Benchmark for C6H6N4O4 (P-1)

Volume
- calculated, r²SCAN+rVV10: 8.77 Å³/atom
- experiment: 9.46 Å³/atom (295 K, diffraction)